Simulation summary

Formula; Symmetry; System; Method; Theoretical band gap [eV]; experimental value
CrAsSe4; -; sheet, +1.5% biaxial strain in its plane; HSEsol; 0.00; -
Ti₃Se₂Te₄; No. 156; +1.5% [112̄0] uniaxial strain; vdW-DF; 0.00; -
NaCrO2; C2/m; -; LDA (VWN)+U; 2.99; -
AlIn₅P₆; No. 6; -; LDA; 0.72; -
GaIn₃Te₂Se₂; No. 22; pressurized to 4.5 GPa; HSEsol; 0.00; -
MoWSe₂Te₂; No. 187; (0001) plane strained biaxially by -0.5%; PBE+D3(BJ); 0.60; -
w-boron nitride; -; -; GW (G0W0 from PBE); 6.74; BN (h-BN, P63/mmc): band gap = 6.1 eV
MoWN₂; No. 164; -1% [0001] uniaxial strain; optB88-vdW; 0.00; -
Ga₆P₂AsSb₃; No. 25; -; PBE0; 1.59; -
ZrBa₂Te₄; No. 139; (001) plane strained biaxially by -2.4%; GGA-PBEsol; 0.00; -
Ge3Sn2SiN8; Pm; +2% uniaxial strain along [100]; HSE06@PBE; 2.72; -
skutterudite iridium triantimonide; -; -; HSE; 0.59; -
MgAgAs-type PtTiGe; -; -; PBE+SOC; 0.68; -
SnSSe; -; sheet; optB88-vdW; 0.92; -
chalcopyrite copper gallium sulfide; -; -; GGA-PBEsol; 0.50; band gap = 2.43 eV (chalcopyrite, direct)
cubic SrZrO3; Pm-3m; -; PBE0@PBE; 5.91; -
GeSiN2O; Cm; -; HSE; 5.30; -
GaInO₃; No. 8; +2% [010] uniaxial strain; HSEsol; 2.68; unstrained GaInO3 (β-Ga2O3 type, C2/m): band gap = 3.3 eV (approximate)
CdIn2Se4; Aem2; -; HSE06@PBE; 1.49; CdIn2Se4 (P-42m): band gap = 1.55 eV (photocurrent spectral response in a photoelectrochemical cell)
HgCaGeSb₂; No. 187; -; r²SCAN; 0.00; -
In3Al4P3As4; R3m; +1.6% uniaxial strain along [0001], other dimensions held; GGA-PBEsol; 0.67; -
Se; P3121; -2.25% biaxial strain in the (0001) plane; HSE; 0.87; unstrained Se (hexagonal, P3121): band gap = 1.74 eV (300 K)
Sb₂SeTe₂; -; 2D sheet, ε_biax = +3% in plane; HSE; 0.92; -
MgCd2ZnTe4; Cm; +1% biaxial strain in the (001) plane; PBE0@PBE; 2.33; -
SnMoS2Se2; P-6m2; +2% biaxial strain in the (0001) plane; LDA; 0.00; -
BiMgCs; No. 129; -; r²SCAN; 1.00; -
rubidium aluminate (RbAlO₂); No. 227; (110) plane strained biaxially by +1.5%; HSE06@PBE; 4.82; -
SnCd₃S₂Te₂; No. 123; -; GGA-PBEsol; 0.00; -
GaInAs₂; No. 156; constrained to the InGaSb₂ lattice; PBE0; 0.00; Ga0.5In0.5As (alloy, F-43m): band gap = 0.72 eV (polycrystal, 300 K, direct, n = 5e16 to 2.5e18 cm-3, photoconductivity)
Mg3ZnS4; R-3m; at 6 GPa; HSE; 2.94; -
tin carbide (SnC); No. 186; pressurized to 4 GPa; GGA-PBEsol; 1.03; -
O3-ScNaO₂; -; (0001) plane strained biaxially by +3%; rev-vdW-DF2; 4.03; -